Ti4CoNi3Si4 (Pm) by DFT (r2SCAN) => enthalpy of formation -0.84 eV per atom
Hg2 Pb1 S3 (P3m1) by DFT (PBEsol) (remark: doubtful: two programs disagree under PBEsol) => volume 28.2 Å^3/atom
Ag1 As1 Ca1 (P-6m2) by SCAN => density of states within about 0.2 eV of the Fermi energy 0.111 states/eV per atom
Li2 Mg1 S6 Y3 (C2/m), [001]–[010] shear strain: +1.5% by DFT (PBEsol) => density of states within about 0.4 eV of the Fermi energy 0.219 states/eV per atom, strain energy 0.502 meV/atom, τ_shear 0.555 GPa
ordered Si0.5Sn0.5 (Pm-3m) by DFT (PBEsol) => enthalpy of formation 0.38 eV per atom
Au1 Rh1 Sb2 Ta12 (Pmm2), (001) biaxial strain, ε = +1.6% by DFT (r2SCAN) => cell length a 5.310 Å, cell parameter along the b axis 5.311 Å, lattice parameter c 10.36 Å, volumetric mass density 15.43 g/cm^3, mean nearest-neighbour distance 2.678 Å, d_min(Ta–first shell) 2.484 Å
Cu2 Hg1 Sn1 Te4 (I-42m), uniaxial strain ∥ [001]: -1.2% by SOGGA => strain energy 0.424 meV/atom, uniaxial stress (tension positive) -0.380 GPa
ZrSiS (P4/nmm), -3% biaxial strain in the (110) plane, other dimensions held by PET-OMat-S+D3(BJ) (machine-learned potential) (remark: without LO-TO splitting) => highest Γ-point phonon frequency 430 1/cm [experimental value: unstrained ZrSiS (tetragonal PbFCl-type, P4/nmm): highest zone-centre phonon 347 cm⁻¹ (single crystal, 300 K, Raman spectroscopy)]
As1 Ca2 P1 Pb1 Sn1 (P4mm), (001) biaxial strain, ε = +1% by DFT (PBEsol) => volume 26.9 Å^3/atom
Ba2 O5 Sc2 (P4/mmm), 3 GPa by DFT (r2SCAN) => volume 15.4 Å^3/atom
Al2 Co1 Cu1 (P4/mmm) by optB86b-vdW+SOC => density of states within about 0.2 eV of the Fermi energy 0.432 states/eV per atom, largest local magnetic moment (spin contribution) 0.401 μB, maximum magnitude of the site-projected orbital moment 0.018 μB
Ag1 Ba1 Na1 S4 Sn1 (I-4) by hybrid DFT (HSE06) => calculated min. direct gap 2.789 eV, direction-averaged hole mass mh (harmonic mean) 0.990 m_0
enargite-type Cu3PSe4, uniaxial strain ∥ [100]: +2% by SevenNet-l3i5 (machine-learned potential) => strain energy 1.103 meV/atom, uniaxial stress (tension positive) 0.841 GPa
N1 Sc3 (R-3c), (10-10) biaxial strain, ε = -0.5% by DFT (r2SCAN) => lattice parameter c 15.64 Å, volumetric mass density 3.412 g/cm^3, mean nearest-neighbour distance 2.244 Å, d_min(N–first shell) 2.241 Å, largest N–ligand distance in the first coordination shell 2.253 Å, strain component in the direction normal to (10-10) 0.369 %
Ni2AgCuIn2 (P-6m2) by DFT-LDA => enthalpy of formation 0.08 eV per atom
S2 Sb2 Se1 (R-3m) by HSE06+D3 => volume 25.3 Å^3/atom